Calculated properties

formula & symmetry & system & measured & theory & remark & result \\
\hline
zero-dimensional perovskite Cs4PbBr6 & R-3c & - & - & LDA & the highest of several in any direction & LO phonon frequency at Γ 135 1/cm \\
BaV₂O₆·H₂O & P2₁2₁2₁ & - & - & vdW-DF-cx, Reuss's bound, as under hydrostatic pressure & - & bulk elastic modulus 31 GPa \\
Be & P63/mmc & - & shear modulus 145 GPa (298 K), Young's modulus 287 GPa (293 K), Poisson's ratio 0.032 (polycrystal, 295 K), C11 299 GPa (single crystal), C12 27.6 GPa (hexagonal, single crystal, 75 K), C13 14 GPa (hcp, single crystal) & AM05 & - & shear modulus (isotropic average) 160 GPa; E (polycrystalline average) 335 GPa; ν (polycrystalline) 0.0492; c11 315 GPa; c12 29.6 GPa; c13 8.3 GPa \\
Tl₂Hg₃S₄ & C2/c & using the r2SCAN-rVV10 relaxed structure & - & CAM-B3LYP & - & theoretical direct gap Eg^dir 4.94 eV \\
UAs2 & P4/nmm & - & - & r2SCAN+D4 & in its own antiferromagnetic order & net magnetization 0.00 μ_B/atom \\
half-Heusler TiCoSb & F-43m & - & - & r2SCANh & - & net magnetization 0.00 μ_B/atom \\
scheelite ZrGeO₄ & - & - & bulk modulus 238 GPa (high-pressure angle-dispersive powder X-ray diffraction) & PET-OMat, Reuss's bound at 300 K, on a structure that the potential relaxed and DFT didn't & - & bulk elastic modulus 191 GPa \\
Ba₂Cu₃O₄Cl₂ & I4/mmm & - & a = 5.519, c = 13.834 Å (single crystal, single-crystal X-ray diffraction) & r2SCAN & - & unit-cell parameter a 5.494 Å; lattice parameter c 14.155 Å \\
bcc W & - & - & a = 3.16 Å (powder, Debye-Scherrer X-ray diffraction) & vdW-DF3-opt2 & - & unit-cell parameter a 3.166 Å \\
KYbW2O8 & C2/c & - & - & r2SCAN+rVV10 & - & site-resolved spin magnetic moment of Yb 0.96 μB \\
CsYZnSe₃ & Cmcm & using the r2SCAN-rVV10 relaxed structure & band gap 2.29 eV (orthorhombic, single crystal, (001) face) & G0W0 from HSE06 & - & theoretical band gap 3.99 eV \\
Sc₅Si₃ & P6₃/mcm & - & - & MACE-MPA-0 (a learned potential that was trained on PBE), at its own relaxed structure and not DFT's & - & atomic volume 19.8 Å³/atom \\
B1 BaSe & - & - & formation enthalpy -89 kcal/mol (298.15 K) & HSE06 & - & formation energy per atom -2.29 eV atom⁻¹ \\
BSb & F-43m & - & - & vdW-DF3-opt2 & - & atomic volume 18.1 Å³/atom \\
lacunar spinel GaV4Se8 & F-43m & - & GaV4Se8 (rhombohedral distorted lacunar spinel, R3m): saturation moment per atom 0.06538 μB (1.8 K, SQUID magnetometry) & LDA & - & net magnetization 0.00 μ_B/atom \\
YAG (Y₃Al₅O₁₂) & Ia-3d & - & a = 12 Å (cubic) & B3LYP & - & unit-cell parameter a 12.081 Å \\